First-principles data

Q: What does TM give for In2NiPd9 (P4/mmm) (remark: doubtful)?
A: The electron spin polarization in an energy window around E_F is -19.78 % and the largest single-site spin moment (m_max) is 0.651 μ_B.

Q: What does HISS give for the Ga2Co2Sr(100) surface (I4/mmm) (film thickness 6.2 Å) (remark: doubtful)?
A: The electron spin polarization in an energy window around E_F is -1.27 %.

Q: What does BEEF-vdW give for Pd substituting for Si in Co2FeSi (Fm-3m) (1 in 8) (remark: doubtful)?
A: The electron spin polarization in an energy window around E_F is -48.70 %.

Q: What does r2SCAN meta-GGA give for the (100) surface of VPd (P4/nmm) (9.2 Å film) (remark: doubtful)?
A: The electron spin polarization in an energy window around E_F is -9.83 % and the largest single-site spin moment (m_max) is 2.094 μ_B.

Q: What does AM05 give for the NiPt2Fe(100) surface (I-4m2) (film thickness 3.7 Å) (remark: doubtful)?
A: The electron spin polarization in an energy window around E_F is -49.80 %.

Task: estimate the DFT (PBEsol) result for a Sn dopant on an Al site (site 2 of 2) in Al3Fe4V (P4/mmm) (1/12 substitution) (remark: doubtful: the average over energy may be far from the value at the Fermi level itself, and can even change the other way).
Answer: electron spin polarization in an energy window around E_F -39.67 %

Q: What does DFT (PBEsol) give for Mn2YbGe2 (I4/mmm)?
A: The electron spin polarization in an energy window around E_F is -21.60 % and the largest single-site spin moment (m_max) is 2.013 μ_B.
Measurements on it find an ordered moment of 3.03 μB (for Mn, at 10 K, by neutron diffraction, on a powder).

Q: What does DFT (PBEsol) give for Au3V (Pm-3m)?
A: The electron spin polarization in an energy window around E_F is 53.56 % and the largest single-site spin moment (m_max) is 2.633 μ_B.